First-principles data

| formula | space group | case | expt. | functional | remark | result |
|---|---|---|---|---|---|---|
| orthorhombic Ge2LuMn2 | Fmmm, orthorhombic | - | Ge2LuMn2 (I4/mmm): ordered moment 2.32 μB (polycrystal, for Mn, 2 K, neutron powder diffraction) | r²SCAN-L | - | DOS near EF (about ±0.4 eV) 0.501 states/eV per atom; spin polarization near the Fermi level -19.53 %; largest atomic spin magnetic moment 2.196 μB |
| A15 triniobium germanide | - | +0.75% uniaxial strain parallel to [110] | - | r²SCAN+SOC | doubtful | strain energy per atom -0.228 meV per atom |
| cubic Au2InPd | F-43m, cubic | - | - | PBEsol+DMFT | - | calculated electronic band gap 0.00 eV |
| MoPt | Pmma | -1% uniaxial strain along [001] | - | r2SCAN meta-GGA | - | distance from Mo to its farthest first-shell neighbor 2.811 Å; ⟨ε⊥⟩ 0.251 % |